First-principles data

HISS predicts that Pb3Hg5S6Se2 in P3m1 has a calculated band gap of 0.77 eV.

hybrid DFT (HSE06) predicts that Hf4AgCu in P4/mmm has an average volume per atom of 19.9 Å3/atom.

WC predicts that Ga$_{3}$AlP$_{3}$N in Pmm2, #25 has a formation energy from the elements of -0.47 eV per atom.

HISS predicts that Ba$_{2}$Al$_{6}$BiSb in Amm2, #38 has an electronic density of states near the Fermi level (within about 0.2 eV) of 0.294 states/eV per atom.

DFT (PBEsol) gives Ca$_{4}$Ag in I4/m, #87 a K$_{0}$ of 23 GPa.

hybrid DFT (HSE06) gives CoSi$_{2}$ in I4/mcm, #140 (at 3 GPa) an average volume per atom of 11.5 Å3/atom. Experiment gives CoSi2 (Fm-3m) at ambient pressure a volume of 12.87 Å³/atom (diffraction).

r2SCAN0 gives Cd$_{2}$MgSeTe$_{2}$ in Imm2, #44 a calculated direct gap E$_{g}$,dir of 2.753 eV.

PBEsol+SOC gives Mg$_{4}$MnSe$_{2}$Te$_{3}$ in Imm2, #44 (remark: not the ground state) a magnetization M of 0.50 μ_B/atom.